Simulation summary

## CrCo4Ga3 in P4/mmm
DFT (PBEsol) results
elastic constant C44: 131.5 GPa
Poisson's ratio (Hill average): 0.339
longitudinal speed of sound in a polycrystal: 5.851 km/s
transverse speed of sound in a polycrystal: 2.891 km/s
elastic Debye temperature: 429.5 K

## ordered AlAs0.25Sb0.75 in R3m
DFT (PBEsol) results
transverse speed of sound in a polycrystal: 2.719 km/s
elastic Debye temperature: 297.9 K

## Fe5CoRh2 in I4/mmm, -1.5% (001) biaxial strain
rMS-RPBEl results
density of states within about 0.2 eV of the Fermi level: 0.483 states/eV per atom
spin polarisation near the Fermi level: -51.14 %
largest spin moment on one atom: 3.020 μB

## Ta3V4 in I4/mmm
r2SCAN+SOC results
density of states within about 0.2 eV of the Fermi level: 1.553 states/eV per atom

## AuPdSn4 in I-4m2
DFT (PBEsol) results
density of states within about 0.2 eV of the Fermi level: 0.439 states/eV per atom

## Ti3V3MoCo in Fmmm
MACE-MPA-0 (machine-learned potential) results
energy of formation: -0.1 eV per atom

## FeIr3 in Pm-3m, +1.5% axial strain in the [110] direction
PET-OMat-S (machine-learned potential) results
volume: 14 Å³ per atom

## Ga2Al5Sb7 in R3m
DFT (r2SCAN) results
lattice constant a: 4.365 Å
lattice constant c: 74.74 Å
density: 4.551 g/cm³
mean distance to the nearest neighbour: 2.669 Å
shortest distance from Ga to its first shell of neighbours: 2.654 Å
longest distance from Ga to its first shell of neighbours: 2.669 Å

## Ca3W2N6 in I4/mmm, (001) biaxial strain, ε_∥ = +2%, ε_⊥ = 0
DFT (r2SCAN) results
density of states within about 0.4 eV of the Fermi level: 0.079 states/eV per atom
energy relative to the unstrained cell: 13.15 meV/atom
mean in-plane stress, positive in tension: 7.818 GPa

## Sc2Te2S in R-3m
HSE06+D3 results
calculated smallest direct gap: 1.619 eV

## Mg4Sc6HfZr in I4/mmm
HISS results
density of states within about 0.4 eV of the Fermi level: 0.665 states/eV per atom

## orthorhombic AgCNS in Pnnm, -1% uniaxial strain along [001]
evGW0@r2SCAN results
calculated band gap: 4.1 eV
lab value: AgCNS (C2/c): band gap 3.4 eV (powder, nanostructure, diffuse reflectance)

## Ba2ScBiO6 in Fm-3m
WC results
energy of formation: -2.5 eV per atom

## Ga2B2N3As in R3m
PET-MAD-S 1.6 (machine-learned potential) results
remark: doubtful: it includes the strain energy of another functional's geometry
energy of formation: -0.5 eV per atom

## C12H10Cl2HgN2O4 in P-1
rVV10 results
mean electron mass: 5.46 electron masses

## Nb2Ti2BiSb in I4mm
DFT (PBEsol) results
remark: without LO-TO splitting
top optical phonon: 283 cm⁻¹

## In4AlP4Sb in R3m, ε = +1% along [0001], all other strain components zero
DFT (PBEsol) results
energy relative to the unstrained cell: 0.934 meV/atom
uniaxial stress, positive in tension: 1.175 GPa

## CdSiBr6 in R-3
MS2 results
calculated band gap: 1.7 eV

## Mg2Al in Cmcm
DFT (PBEsol) results
shear modulus (Hill average): 15.76 GPa
Young's modulus (Hill average): 42.62 GPa
energy relative to the C2/c structure: 1.30 meV/atom
Poisson's ratio (Hill average): 0.352
longitudinal speed of sound in a polycrystal: 5.764 km/s
transverse speed of sound in a polycrystal: 2.751 km/s

## monoclinic NbTe2
DFT (r2SCAN) results
shortest distance from Nb to its first shell of neighbours: 2.675 Å
longest distance from Nb to its first shell of neighbours: 2.932 Å

## Tl6WO12 in R-3
evGW0@PBEsol results
calculated smallest direct gap: 0.722 eV

## Hg2Cd6S7Se in P3m1, lattice fixed to that of Pb2Cd6S7Se
hybrid DFT (HSE06) results
onset of strong absorption (10 per μm): 2.780 eV
reflectance at 589 nm: 19.36 %
refractive index at 589 nm: 2.513
extinction coefficient at 589 nm: 0.351
refractive index at 193 nm: 2.028
extinction coefficient at 193 nm: 1.079

## Pb2SnTi3O9 in P4/mmm, at 2 GPa
MACE-MPA-0 (machine-learned potential) results
volume: 12 Å³ per atom

## hcp Al
DFT (LDA) results
density of states within about 0.2 eV of the Fermi level: 0.398 states/eV per atom
mean Fermi velocity: 15.30 10⁵ m/s
shear modulus (Hill average): 20.80 GPa
Young's modulus (Hill average): 57.39 GPa
energy relative to the Pm-3n structure: -43.69 meV/atom
Poisson's ratio (Hill average): 0.380
lab value: Al (Fm-3m): shear modulus 26.1 GPa (293 K), Young's modulus 70 GPa (thin rod), Poisson's ratio 0.345 (isotropic)

## ZrCu4Mg in F-43m
DFT (r2SCAN) results
density of states within about 0.2 eV of the Fermi level: 0.404 states/eV per atom
shear modulus (Hill average): 61.10 GPa
Young's modulus (Hill average): 158.1 GPa
elastic constant C11: 190.3 GPa
elastic constant C12: 96.63 GPa
elastic constant C44: 73.00 GPa

## Sn4SSe2Te in P4/mmm, lattice fixed to that of Ge4SSe2Te
DFT (LDA) results
remark: doubtful
density of states within about 0.2 eV of the Fermi level: 0.089 states/eV per atom

## AuCu2InSn4 in P-3m1
hybrid DFT (HSE06) results
calculated band gap: 0.0 eV

## Na3SeO4F in I4/mcm
DFT (PBEsol) results
mean electron mass: 0.58 electron masses

## Hg2GePbP4 in I-4
DFT (r2SCAN) results
energy of formation: 0.1 eV per atom

## HfTi5Ga2O2 in Amm2
DFT (PBEsol) results
elastic Debye temperature: 464.1 K

## K2MnF4 in I4/mmm
DFT (r2SCAN) results
shear modulus (Hill average): 20.62 GPa
Young's modulus (Hill average): 54.38 GPa
elastic constant C11: 94.95 GPa
elastic constant C12: 22.97 GPa
elastic constant C13: 30.72 GPa
elastic constant C33: 91.46 GPa

## C4H9As7 in P21/m
PBEsol+D3(BJ) results
remark: doubtful: it includes the strain energy of another functional's geometry
energy of formation: 0.3 eV per atom